First-principles data

post-perovskite calcium iridate / DFT (r2SCAN) / d ln M/d ln V 0.55 / bulk modulus B 177 GPa [lab value: bulk modulus 180.2 GPa (powder, in situ x-ray diffraction under pressure)]